Simulation summary

1. lithium barium gadolinium telluride (LiBaGdTe3) (space group Cmcm, No. 63): GGA-PBE largest atomic moment 6.91 μB, magnetisation 0.00 T, lead of parallel spins over the best other order -3 meV per magnetic atom
2. calcium manganese technetium oxide (CaMnTc2O6) (space group P21/m, No. 11): r²SCAN+U largest atomic moment 4.15 μB, magnetisation 0.00 T, lead of parallel spins over the best other order -171 meV per magnetic atom
3. Ba2MnSbO6 (space group I4/mmm, No. 139): GGA-PBE largest atomic moment 3.15 μB, magnetisation 0.34 T, size of the spin polarisation at Fermi level 100 %, lead of parallel spins over the best other order 11 meV per magnetic atom
4. LaGdBi intermetallic (space group I4/mmm, No. 139): r²SCAN largest atomic moment 7.71 μB, magnetisation 1.05 T, size of the spin polarisation at Fermi level 6 %, lead of parallel spins over the best other order 58 meV per magnetic atom
5. MnFe2Co (space group F-43m): r²SCAN largest atomic moment 3.30 μB, magnetisation 2.55 T, size of the spin polarisation at Fermi level 74 %, lead of parallel spins over the best other order 92 meV per magnetic atom
6. europium niobium nitride (EuNbN2) (space group R-3m, No. 166): GGA-PBE largest atomic moment 6.35 μB, magnetisation 0.00 T, size of the spin polarisation at Fermi level 0.0 %, lead of parallel spins over the best other order -5 meV per magnetic atom
7. rubidium iron fluoride (RbFeF3) (space group I4/mcm, No. 140): r²SCAN largest atomic moment 3.37 μB, magnetisation 0.00 T, lead of parallel spins over the best other order -49 meV per magnetic atom; vs lab value: RbFeF3 (perovskite, Pm-3m): ordered moment = 4.3 μB (for Fe, neutron diffraction); RbFeF3 (phase not stated): saturation moment per atom = 0.103 μB (1.46 K, weak spontaneous moment)
8. lithium titanium chloride (Li3TiCl6) (space group C2/m, No. 12): r²SCAN largest atomic moment 0.82 μB, magnetisation 0.00 T, lead of parallel spins over the best other order 0.0 meV per magnetic atom
9. gadolinium beryllium oxide (Gd2BeO4) (space group Pnma, No. 62): r²SCAN largest atomic moment 6.85 μB, magnetisation 0.00 T, lead of parallel spins over the best other order -4 meV per magnetic atom
10. AgMn2BS4 (space group Pmn21, No. 31): r²SCAN largest atomic moment 4.10 μB, magnetisation 0.00 T, lead of parallel spins over the best other order -109 meV per magnetic atom
11. MoSiN2 (space group I-42d, No. 122): r²SCANh largest atomic moment 1.58 μB, magnetisation 0.00 T
12. lithium iron nitride (Li2FeN) (space group P6/mmm, No. 191): GGA-PBE largest atomic moment 2.19 μB, magnetisation 0.00 T, size of the spin polarisation at Fermi level 0.0 %, lead of parallel spins over the best other order -285 meV per magnetic atom
13. calcium nickel technetium oxide (Ca2NiTcO6) (space group P21/c, No. 14): r²SCAN+U largest atomic moment 1.66 μB, magnetisation 0.10 T, size of the spin polarisation at Fermi level 100 %, lead of parallel spins over the best other order -20 meV per magnetic atom
14. NaLa2IrO6 (space group P21/c): r²SCAN largest atomic moment 0.82 μB, magnetisation 0.00 T, lead of parallel spins over the best other order -2 meV per magnetic atom
15. Gd3AuAl5 intermetallic (space group P-62m, No. 189): r²SCAN (remark: the magnetic order is undecided) largest atomic moment 7.15 μB, magnetisation 0.00 T, size of the spin polarisation at Fermi level 0.0 %, lead of parallel spins over the best other order -16 meV per magnetic atom
16. double perovskite Mn2CrSbO6: r²SCAN+U largest atomic moment 4.21 μB, magnetisation 0.00 T, lead of parallel spins over the best other order -20 meV per magnetic atom; vs lab value: ordered moment = 4.8 μB (for Mn, 2 K, neutron powder diffraction)